First-principles data

Compound  Symmetry  Case  Functional  Remark  Result  observed
orthorhombic As1 Hg1 Sb1 Sr2  #36  -  evGW0@r2SCAN  -  calculated smallest direct gap 0.349 eV  -
orthorhombic Ga1 Rh1 Sc1  #62  -  SevenNet-l3i5 (machine-learned potential)  -  mean atomic volume 17 Å³/atom  -
orthorhombic In1 N3 Sc1 Y1  #44  uniaxial strain ∥ [001]: -0.75%  MS2  -  E_strained − E_unstrained 0.755 meV/atom; uniaxial stress (+ tensile, − compressive) -2.167 GPa  -
MnFe5Pt2  I4/mmm  -  LAK  -  magnetization M 2.4 μB per atom  -
Fe5Co5PtNi  Imm2  -  DFT-PBEsol  -  magnetization M 1.9 μB per atom  -
tetragonal Mn1 Pd1  #123  -  DFT (LDA)  not the ground state  mean atomic volume 14 Å³/atom  volume = 14.84 Å³/atom (diffraction)
Sr2YFe3O9  P-3m1  -  DFT-HSE06  -  calculated Eg 0.0 eV  -
tetragonal Co6 Ni1 Ti1  #139  -  WC  -  D(E) averaged from about 0.4 eV below to about 0.4 eV above EF 1.112 states/eV per atom; spin polarization near EF -52.30 %; highest spin magnetic moment among all atomic sites 1.415 Bohr magnetons  -
monoclinic Mn3 O8 W1  #3  -  r2SCAN-L  not the ground state  spin polarization near EF 92.95 %; highest spin magnetic moment among all atomic sites 3.519 Bohr magnetons  -
Mo3Ru3Ga2  R3m  +1% biaxial strain in the (0001) plane  DFT-PBEsol  -  mean atomic volume 14 Å³/atom  -
orthorhombic Sc2 Se2 Sn1 Te2  #44  -  DFT-PBEsol  doubtful  hole effective mass (harmonic mean over directions) 0.509 mₑ  -
orthorhombic Mg1 Si1 Sr1  #62  uniaxial strain ∥ [100]: -2%  DFT-HSE06  -  calculated smallest direct gap 0.315 eV; E_strained − E_unstrained 3.286 meV/atom; uniaxial stress (+ tensile, − compressive) -2.063 GPa  -
YIn5AlN7  R3m  +2% biaxial strain in the (0001) plane  DFT-PBEsol  -  E_strained − E_unstrained 11.48 meV/atom; average in-plane stress (σxx + σyy)/2 (tensile > 0) 7.441 GPa  -
orthorhombic Co1 Fe6 Ni1  #65  +2.25% shear, axes [010] and [100]  DFT-r2SCAN  -  D(E) averaged from about 0.2 eV below to about 0.2 eV above EF 0.593 states/eV per atom; spin polarization near EF -55.90 %; highest spin magnetic moment among all atomic sites 2.855 Bohr magnetons; E_strained − E_unstrained 2.205 meV/atom; shear component of the stress tensor 2.713 GPa  -
ZnCd5Se3Te3  Pm  -  DFT-r2SCAN  -  calculated smallest direct gap 0.594 eV  -
orthorhombic C2 N2 S2 Se1  #62  +3.6% biaxial strain in (001), no Poisson relaxation  HSE06+D3(BJ)  -  calculated smallest direct gap 3.521 eV  -
triclinic C18H10Cl2O2S2  #2  pressure: 1.5 GPa  DFT (LDA)  -  calculated smallest direct gap 1.165 eV  C18H10Cl2O2S2 (P-1) at ambient pressure: optical gap = 2.08 eV (295 K, optical spectroscopy)
tetragonal C1 Fe2 Ru1 Zn1  #123  uniaxial strain ∥ [001]: +3.6%  DFT-HSE06  doubtful  magnetization M 0.9 μB per atom  -
KFeSe2  C2/c  -1.5% biaxial strain in the (001) plane  DFT-HSE06  -  calculated smallest direct gap 2.203 eV; highest spin magnetic moment among all atomic sites 3.617 Bohr magnetons  unstrained KFeSe2 (C2/c): ordered moment = 3 μB (for Fe, moment perpendicular to chain)
tetragonal Fe3 Pd3 Pt2  #115  +3% equibiaxial strain in (001)  DFT-PBEsol  -  a 3.906 Å; lattice parameter c 7.334 Å; ρ 13.01 g/cm3; average nearest-neighbor distance ⟨dNN⟩ 2.662 Å; smallest first-neighbour distance of palladium 2.646 Å; distance from palladium to the furthest atom in its first coordination sphere 2.762 Å  -
monoclinic Au6 Ba2 Pb1 Tl5  #6  -  HISS  -  D(E) averaged from about 0.4 eV below to about 0.4 eV above EF 0.305 states/eV per atom  -
Ta2Nb3Ti2  R-3m  -  DFT-PBEsol  -  calculated Eg 0.0 eV  -
orthorhombic Ru1 Ti3  #71  -  MN15-L  -  D(E) averaged from about 0.2 eV below to about 0.2 eV above EF 0.959 states/eV per atom; average electron speed at the Fermi level 2.788 10⁵ m/s  -
orthorhombic ordered LaGe0.25Si0.75  #25  -1.5% equibiaxial strain in (001)  DFT-HSE06  -  calculated Eg 0.0 eV  -